## TaPd3 (space group P63/mmc)
optB88-vdW results
volume: 15.5 Å³ per atom
experiment: TaPd3 (I4/mmm): volume 15.01 Å³/atom (diffraction)

## In2Pt2Sr (space group I4/mmm)
DFT (LDA) results
volume: 22.1 Å³ per atom

## CsSrH2F (space group P4/mmm)
DFT (r2SCAN) results
volume: 22.4 Å³ per atom

## RhMgRbCl6 (space group P312)
PET-OMAD-S (machine-learned potential) results
volume: 27.5 Å³ per atom

## GeSi5 (space group P3m1), -1.5% biaxial strain in the (0001) plane
DFT-PBEsol results
volume: 19.9 Å³ per atom

## HgIn2Se4 (space group P-42m)
mBEEF results
volume: 30.3 Å³ per atom
experiment: HgIn2Se4 (I-4): volume 28.00 Å³/atom (diffraction)

## Au2Pd3Ba (space group P6/mmm)
DFT-PBEsol results
volume: 19.8 Å³ per atom

## CuSrGe3 (space group I4mm)
MACE-MPA-0 (machine-learned potential) results
volume: 20.8 Å³ per atom